{"formula": "tetragonal CsBrF", "sg": "I4/mmm", "xc": "HSE06+D3", "cell volume per atom [A^3/atom]": 29.7}
{"formula": "orthorhombic Ga₃Zn₂Ni₇", "sg": "Fmmm", "xc": "r²SCAN", "elongation of the Wulff shape": 1, "flatness of the Wulff construction": 1.014, "weighted surface energy of the Wulff shape [J/m²]": 1.65, "nanoparticle formation energy (size 5 nm) [eV atom⁻¹]": -0.153, "Wulff shape sphericity Ψ": 0.91}
{"formula": "ScCu2Zn9", "sg": "I41/amd", "xc": "r²SCAN", "crystallographic density D_x [g/cm3]": 7.34, "E_hull (compound itself excluded from the hull) [meV/atom]": 3, "atomisation energy per atom [eV atom⁻¹]": 2.29, "Fermi-level density of states [per eV per atom]": 0.24}
{"formula": "cubic perovskite SnSrO₃", "case": "(100) face", "lab value": "SnSrO3 (Pnma): ionisation energy = 7.923 eV (film, 11 nm, in situ UPS)", "xc": "r²SCAN", "remark": "from the mean of two faces 0.8 eV apart", "depth of the conduction band minimum below the vacuum level in semilocal DFT [eV]": 2.83, "ionisation energy I at the semilocal level [eV]": 5.09}
{"formula": "hexagonal BePd₆Sb₂", "sg": "P6̄2m", "xc": "r²SCAN", "net spin moment [μB per atom]": 0.00}
{"formula": "triclinic CsSb₂S₄", "sg": "P1̄", "xc": "r2SCAN+rVV10", "net spin moment [μB per atom]": 0.00}
{"formula": "orthorhombic InMg₂AgS₄", "sg": "Pmn2₁", "xc": "HSE06", "calculated energy band gap [eV]": 2.90}
{"formula": "orthorhombic ordered Ta₁.₅Nb₀.₅Co", "sg": "Imma", "xc": "r²SCAN", "remark": "the magnetic order is undecided", "net spin moment [μB per atom]": 0.00}
{"formula": "columbite-type V₂MgO₆", "sg": "Pbcn", "xc": "r²SCAN", "elastic shear modulus [GPa]": 67, "E [GPa]": 175}
{"formula": "tetragonal Sn₄CoV", "sg": "I422", "xc": "r²SCAN", "heat of formation [eV atom⁻¹]": 0.04}
{"formula": "tetragonal U₄ScN₅", "sg": "I4/mmm", "xc": "r²SCAN", "elongation of the Wulff shape": 1.01, "flatness of the Wulff construction": 1, "percentage area of the main crystallographic form in the equilibrium habit [%]": 46, "weighted surface energy of the Wulff shape [J/m²]": 1.351, "nanoparticle formation energy (size 5 nm) [eV atom⁻¹]": -1.444}
{"formula": "rock-salt ZnO", "sg": "Fm-3m", "lab value": "density = 6.91 g/cm³ (rock salt); ZnO (P63mc): cohesive energy = 174 kcal/mol", "xc": "r²SCAN", "crystallographic density D_x [g/cm3]": 6.96, "atomisation energy per atom [eV atom⁻¹]": 3.69}
{"formula": "monoclinic Cd₂Rb₂O₃", "sg": "P2₁/c", "xc": "r²SCAN", "crystallographic density D_x [g/cm3]": 5.42, "E_hull (compound itself excluded from the hull) [meV/atom]": -7, "atomisation energy per atom [eV atom⁻¹]": 2.99}
{"formula": "monoclinic Zn₂K₂O₃", "sg": "P2₁/c", "case": "point defect Niᵢ", "xc": "the study of a defect in HSE06 (in r2SCAN's lattice)", "HSE06 donor ionization energy [eV]": 0.34, "HSE06 energy separation between the deepest defect level and the nearest band edge [eV]": 1.09}
{"formula": "tetragonal Ni₄Fe₅", "sg": "I4/mmm", "xc": "r²SCAN", "elongation of the Wulff shape": 1.044, "flatness of the Wulff construction": 1, "percentage area of the main crystallographic form in the equilibrium habit [%]": 45, "weighted surface energy of the Wulff shape [J/m²]": 2.36, "nanoparticle formation energy (size 5 nm) [eV atom⁻¹]": 0.157, "Wulff shape sphericity Ψ": 0.96}
{"formula": "trigonal In₂Te", "sg": "P3̄m1", "lab value": "In2Te (phase not stated): density = 6.47 g/cm³", "xc": "r2SCAN+rVV10", "crystallographic density D_x [g/cm3]": 6.53, "E_hull (compound itself excluded from the hull) [meV/atom]": 23, "atomisation energy per atom [eV atom⁻¹]": 2.85, "Fermi-level density of states [per eV per atom]": 0.32}
{"formula": "monoclinic Cu₃SrSi₂", "sg": "C2/m", "case": "(201) face", "xc": "r²SCAN", "specific surface energy [J/m²]": 0.92}
{"formula": "rhombohedral Ti₃MgO₆", "sg": "R3̄", "xc": "r2SCAN+U", "crystallographic density D_x [g/cm3]": 4.03, "E_hull (compound itself excluded from the hull) [meV/atom]": 79}
{"formula": "BaRuP", "sg": "P4/nmm", "xc": "r2SCAN+rVV10", "crystallographic density D_x [g/cm3]": 5.54, "E_hull (compound itself excluded from the hull) [meV/atom]": -1, "atomisation energy per atom [eV atom⁻¹]": 5.13, "Fermi-level density of states [per eV per atom]": 0.59}
{"formula": "Zn4Te3Se", "sg": "P-43m", "xc": "r²SCAN", "calculated direct band gap [eV]": 1.56}
{"formula": "Na6LiBa2", "sg": "P-3m1", "case": "(02-21) surface", "xc": "r2SCAN+rVV10", "work function φ [eV]": 2.72}
{"formula": "triclinic Pt₃GeC₃₂S₁₆F₄₈", "sg": "P1̄", "xc": "r2SCAN+D4", "cell volume per atom [A^3/atom]": 14.4}
{"formula": "Hf3Ag4Ga4", "sg": "Immm", "case": "(010) surface", "xc": "r²SCAN", "specific surface energy [J/m²]": 1.22}
{"formula": "tetragonal BaO₂", "xc": "r²SCAN", "depth of the hole polaron level [eV]": 2.15, "STH binding energy [eV]": 0.95}
{"formula": "orthorhombic GaCd₂CuSe₄", "sg": "Pmn2₁", "xc": "DD-r2SCANH with spin-orbit coupling", "bandgap difference (lowest direct − fundamental, DD-r2SCANH) [eV]": 0.00}
{"formula": "CaNi4C", "sg": "Cmcm", "xc": "r²SCAN", "heat of formation [eV atom⁻¹]": 0.30}
{"formula": "tetragonal Ga₂Fe₅Si", "sg": "P4/mmm", "case": "(112) face", "xc": "r²SCAN", "specific surface energy [J/m²]": 1.62}
{"formula": "cubic YNaRb₂Cl₆", "sg": "Fm3̄m", "xc": "r²SCAN", "net spin moment [μB per atom]": 0.00}
{"formula": "tetragonal Bi₂OSe₂", "sg": "P4/nmm", "xc": "vdW-DF-cx", "cell volume per atom [A^3/atom]": 23.8}
{"formula": "NaAlTi3O8", "sg": "Cm", "xc": "r²SCAN", "net spin moment [μB per atom]": 0.00}
{"formula": "tetragonal Cr₂ThGe₂C", "sg": "P4/mmm", "xc": "r2SCAN+rVV10", "crystallographic density D_x [g/cm3]": 8.95, "E_hull (compound itself excluded from the hull) [meV/atom]": 40, "atomisation energy per atom [eV atom⁻¹]": 5.35, "Fermi-level density of states [per eV per atom]": 0.51}
{"formula": "monoclinic SrPtP₂O₈", "sg": "C2/m", "xc": "r2SCAN+rVV10", "net spin moment [μB per atom]": 0.00}